Computed values

SnPS3 (Pc)
functional: r2SCAN+rVV10
length of lattice vector a: 6.537 Å
b-axis length: 7.463 Å
c lattice constant: 11.52 Å
cell angle beta (conventional cell): 123.8 deg
experimental value: a = 9.378, b = 7.488, c = 6.513 Å (ferroelectric monoclinic Pn, Pn setting, x-ray diffraction, on the paper's own axes)

InAs (Cmc2₁), Te_As, 6.25% Te doping, +1.2% biaxial strain in the (112̄0) plane
functional: LDA
length of lattice vector a: 4.257 Å
b-axis length: 7.464 Å
c lattice constant: 7.085 Å
⟨d⟩ from the doped site to its 4 NNs: 2.871 Å
per-atom volume change ΔV/V0: 1.516 %

InCl (Cmcm)
functional: r2SCAN
length of lattice vector a: 4.291 Å
b-axis length: 12.34 Å
c lattice constant: 4.445 Å
mass per unit volume: 4.241 g/cc
nearest-neighbor distance averaged over all atoms: 2.820 Å
shortest nearest-neighbor distance: 2.820 Å
experimental value: density = 4.07 g/cm³ (α (red, orthorhombic))

MnCr₂S₄ (I4₁/amd)
functional: LDA
length of lattice vector a: 6.831 Å
c lattice constant: 9.743 Å

CuPt-ordered InGaAs₂
functional: PBEsol
length of lattice vector a: 4.154 Å
c lattice constant: 20.46 Å

BiSbSeTe₂ (C2/m)
functional: PBE+D3(BJ)
length of lattice vector a: 19.83 Å
b-axis length: 4.243 Å
c lattice constant: 7.358 Å
mass per unit volume: 7.189 g/cc
nearest-neighbor distance averaged over all atoms: 2.996 Å
cell angle beta (conventional cell): 97.06 deg

HfZr2TiO8 (Cmmm), La substituting for Zr, 25% La
functional: r2SCAN
length of lattice vector a: 6.799 Å
b-axis length: 6.886 Å
c lattice constant: 6.512 Å
⟨d⟩ from the doped site to its 6 NNs: 2.332 Å
per-atom volume change ΔV/V0: 4.631 %

Nb₂WMoS₈ (Pmm2), Se_S (next to 1 Nb and 2 W), on 1 of 16 sublattice sites
functional: r2SCAN+D3(BJ)
length of lattice vector a: 3.266 Å
b-axis length: 12.23 Å
c lattice constant: 5.663 Å
⟨d⟩ from the doped site to its 3 NNs: 2.562 Å
per-atom volume change ΔV/V0: 0.963 %

HfSnSi₂O₈ (I4̄m2), Ga_Si (site 1 of 2), on 1 of 6 sublattice sites
functional: PBEsol
length of lattice vector a: 6.541 Å
c lattice constant: 6.120 Å
⟨d⟩ from the doped site to its 4 NNs: 1.808 Å
per-atom volume change ΔV/V0: 1.749 %

Zn₂SSe (Pmn2₁)
functional: PBE
length of lattice vector a: 3.948 Å
b-axis length: 7.907 Å
c lattice constant: 5.575 Å

GaBN₂ (P3m1)
functional: r2SCAN
length of lattice vector a: 2.887 Å
c lattice constant: 4.786 Å
mass per unit volume: 5.219 g/cc
nearest-neighbor distance averaged over all atoms: 1.653 Å
shortest nearest-neighbor distance: 1.502 Å

Ag2PbO2 (C2/c)
functional: PBE
length of lattice vector a: 8.798 Å
b-axis length: 9.130 Å
c lattice constant: 6.238 Å
cell angle beta (conventional cell): 131.8 deg
experimental value: b = 8.704 Å (crystal structure refinement, on the paper's own axes)